Crystal & Space group & System & Theory & Remark & Result & measured \\
\hline
ordered W$_{0.5}$Mo$_{0.5}$Te$_2$ & - & sheet & HSE06@PBE & - & calculated band gap 1.6 eV & - \\
trigonal ordered Cd$_{0.25}$Zn$_{0.75}$S & P3m1 & +6.75% shear deformation between [0001] and [11$\bar{2}$0] & HSE06@PBE & - & calculated band gap 2.5 eV & Cd0.25Zn0.75S (alloy, P63mc): band gap = 3.2 eV (film, optical absorption) \\
monoclinic H$_4$SnN$_2$F$_2$ & C2/m & +2.25% shear deformation between [001] and [010] & rev-vdW-DF2 & - & strain energy per atom 0.072 meV atom⁻¹; shearing stress (τ) 0.098 GPa & - \\
La2FeAlO6 & P4/mmm & at 20 GPa & DFT (PBE) & - & total magnetic moment per atom 0.2 Bohr magnetons per atom & - \\
rhombohedral NiWF$_6$ & R$\bar{3}$ & - & DFT (PBE) & doubtful & Voigt–Reuss–Hill shear modulus 21.42 GPa; E$_{Hill}$ 56.75 GPa; C$_{11}$ 76.01 GPa; C$_{12}$ 31.42 GPa; C$_{13}$ 46.69 GPa; C$_{33}$ 95.63 GPa & - \\
trigonal InAlAsSb & P3m1 & - & DFT (PBE) & - & cell volume per atom 30 Å^3/atom & - \\
InGaZnO4 & R3m & -3.6% uniaxial strain along [0001] & DFT (PBEsol) & - & mean transverse strain ε$_{trans}$ 1.275 % & - \\
monoclinic ordered Ta$_{0.75}$Nb$_{0.25}$C & C2/m & -0.8% strain applied along the [010] axis & DFT (PBEsol) & - & cell volume per atom 11 Å^3/atom & - \\
rock salt strontium sulfide & - & - & DFT (PBEsol) & - & Poisson's ratio (Voigt–Reuss–Hill average) 0.233; polycrystalline longitudinal sound velocity 5.160 km s⁻¹; polycrystalline transverse sound velocity 3.046 km s⁻¹; Debye temperature (elastic) 336.7 K & - \\
Hf2Zr3O10 & I4/mmm & +0.75% biaxial strain in the (001) plane & DFT (PBE) & - & a-axis lattice constant 3.633 Å; length of lattice vector c 25.43 Å; mass density 7.822 g/cc; mean distance to the closest neighbouring atom 2.214 Å; shortest O–X distance (X in the first shell) 2.210 Å; maximum distance from O to its first-shell neighbors 2.223 Å & - \\
orthorhombic selenium & Pbam & - & PBE+D3(BJ) & - & mass density 5.686 g/cc; mean distance to the closest neighbouring atom 2.483 Å; a-axis lattice constant 4.098 Å; b 8.350 Å; length of lattice vector c 2.696 Å; minimum distance from Se to any other atom 2.483 Å & Se (hexagonal (metallic), P3121): density = 4.79 g/cm³ \\
trigonal In$_2$Ga$_2$SSe$_3$ & P3m1 & (0001) plane strained biaxially by -2.4% & PBE+D3(BJ) & - & harmonic average of the effective mass of holes over crystal directions 0.422 mₑ; strain energy per atom 9.660 meV atom⁻¹; mean in-plane stress σ$_∥$ (positive = tensile) -2.479 GPa & - \\
tetragonal MgSnS$_2$ & P4/nmm & P = 2 GPa & rVV10 & - & cell volume per atom 24 Å^3/atom & - \\
InGaAl2S5O & P1 & (001) in-plane biaxial strain of -3% & DFT (PBEsol) & - & harmonic average of the effective mass of holes over crystal directions 0.991 mₑ; strain energy per atom 15.30 meV atom⁻¹; mean in-plane stress σ$_∥$ (positive = tensile) -4.431 GPa & - \\
rhombohedral Al$_4$HfZrC$_5$ & R3m & (0001) plane strained biaxially by -3% & DFT (PBEsol) & - & cell volume per atom 11 Å^3/atom & - \\
Sr2CuSbO6 & Fm-3m, cubic & -1% strain applied along the [001] axis & DFT (PBEsol) & - & calculated band gap 0.0 eV & - \\